Calculated properties

compound; space group; system; measured; theory; remark; result
ZrWGe4; P2; (001)-plane biaxial strain: +0.5%; -; r2SCAN+SOC; -; calculated band gap 0.0 eV
ordered In0.25Ga0.75Te; P3m1; (0001)-plane biaxial strain: +3%; -; PBE+D3(BJ); -; strain normal to the (0001) plane -1.808 %
ErCo2P; Pnma; -; -; DFT (PBE); -; "lattice constant a 6.823 Å; lattice constant b 6.320 Å; lattice constant c 5.186 Å"
In2O3; C2/m; -; In2O3 (phase not stated): optical gap 3.7 eV (direct); HSEsol; -; calculated band gap 2.2 eV
WTiO4; Cmmm; +1% biaxial strain in the (010) plane; -; CHGNet 0.3.0 (machine-learned potential); doubtful: it relaxed to a cell whose proportions differ from the given one's by over 8%; "energy relative to the unstrained cell 2.033 meV/atom; mean in-plane stress, positive in tension 2.861 GPa"
Fe3Co3PtNi5; Pm; uniaxially strained by +1.2% along [001]; -; DFT (PBEsol); -; "longest distance from Co to its first shell of neighbours 2.674 Å; mean transverse strain -0.395 %"
Zn2SSe; Pmn21; +1.6% biaxial strain in the (010) plane; -; vdW-DF-cx; -; volume 22 Å³ per atom
ordered Hf0.8Zr0.2N; Immm; (001)-plane biaxial strain: +1.5%; -; DFT (r2SCAN); -; "density of states within about 0.2 eV of the Fermi level 0.286 states/eV per atom; mean in-plane stress, positive in tension 7.641 GPa"
SnAlAsSe; P4/mmm; -; -; PET-OMat-S (machine-learned potential); -; "elastic constant C44 27.34 GPa; Poisson's ratio (Hill average) 0.255; longitudinal speed of sound in a polycrystal 4.533 km/s; transverse speed of sound in a polycrystal 2.600 km/s; elastic Debye temperature 302.8 K"
ordered PdGe0.25Si0.75; P2_1/m; -; -; DFT (PBEsol); -; volume 15 Å³ per atom
CoPd; P-6m2; -; CoPd (phase not stated): ordered moment 2 μB (for Co, neutron diffraction); r2SCAN+rVV10; -; "density of states within about 0.2 eV of the Fermi level 0.920 states/eV per atom; mean Fermi velocity 3.694 10⁵ m/s; spin polarisation near the Fermi level -72.78 %; largest spin moment on one atom 2.111 μB"
As4S4TeSe; Imm2; -; -; r2SCAN+D3(BJ); -; longest distance from As to its first shell of neighbours 2.492 Å
PHF2; P2_12_12_1; external pressure of 6 GPa; -; PET-OMat-S+D3(BJ) (machine-learned potential); -; volume 10 Å³ per atom
ordered Ge1.5Si1.5N4; Pm; uniaxially strained by -0.5% along [001]; -; HSE06@PBE; -; calculated band gap 4.7 eV
Li2TaVO6; R3; uniaxially strained by +3% along [0001]; -; optB88-vdW; -; "hole mass (harmonic mean over directions) 2.045 m_e; energy relative to the unstrained cell 4.423 meV/atom; uniaxial stress, positive in tension 5.507 GPa"
Gd2Ti2O5Te2; I4/mmm; -; -; PBE+U; -; largest spin moment on one atom 6.860 μB
LiBiPb2O6; R3; -1.5% biaxial strain parallel to (0001), zero out-of-plane strain; -; DFT (PBEsol); doubtful; mean electron mass 2.16 electron masses
ScAlN2; P3m1; at 9 GPa; -; DFT (PBE); -; static permittivity 11
Mo6SnS8 Chevrel phase; -; -; volume 18.43 Å³/atom (diffraction); DFT (PBEsol); -; volume 18 Å³ per atom
SrLa2P2Cl2; Cc; +0.5% biaxial strain in the (001) plane; -; DFT (PBE); -; calculated smallest direct gap 1.167 eV
TiSiO4; Cc; -; -; rigid-ion Morse (force field); without LO-TO splitting; top optical phonon 1019 cm⁻¹
Hf2SnO6; Immm; -; -; rSCAN; doubtful; mean electron mass 0.72 electron masses
GeCuTe2; P4/mmm; -; -; PET-OMat-S (machine-learned potential); -; energy of formation 0.0 eV per atom
TiMoAlC; P-3m1; external pressure of 6 GPa; -; revPBE; -; density of states within about 0.2 eV of the Fermi level 0.315 states/eV per atom